First-principles data

[DFT (r2SCAN)] tetragonal LaScAl2O6 [P4/mmm], 2:2 superlattice: mh* (harmonic average over directions) = 1.875 m₀
[DFT (r2SCAN)] trigonal HfTiSe2Te2 [P3m1] (remark: doubtful): near-Fermi-level density of states (DOS, window half-width ≈ 0.4 eV) = 0.240 states/eV per atom
[PBE+D3(BJ)] NiClBr, 2D sheet, double layer, interlayer rotation 180°, Cl–Cl eclipsed across the interface: unit cell dimension a = 3.550 angstrom, mean nearest-neighbour (NN) spacing = 2.445 angstrom, thickness t measured between outermost atomic centres = 8.644 angstrom, distance between the centres of the two layers = 5.915 angstrom
[DFT (PBE)] tetragonal Cu2Co2N [P4/mmm] (remark: doubtful): formation enthalpy = 0.37 eV atom⁻¹
[r²SCAN+rVV10] orthorhombic MnFe3Ni3Co [Amm2], 1:1 superlattice: net magnetization = 2.10 μB per atom
[DFT (PBEsol)] CsSnBrCl2 perovskite [P4/mmm]: formation enthalpy = -1.45 eV atom⁻¹
[DFT (PBE)] Sc2InN3 [Immm]: cell volume per atom = 12.0 Å³/atom
[AM05] tetragonal Hf4CN [I-4m2]: formation enthalpy = -1.06 eV atom⁻¹
[DFT (PBEsol)] orthorhombic HfV2TiSi8 [Amm2]: cell volume per atom = 13.8 Å³/atom
[DFT (PBE)] orthorhombic Si2N2O [Cmc2_1]: cell volume per atom = 12.3 Å³/atom; vs experiment: volume = 11.76 Å³/atom (diffraction)
[MACE-MPA-0 (machine-learned potential)] YTaO4 [P21]: incompressibility = 157 GPa
[SevenNet-l3i5 (machine-learned potential)] rhombohedral ZnInPS [R3m]: cell volume per atom = 23.9 Å³/atom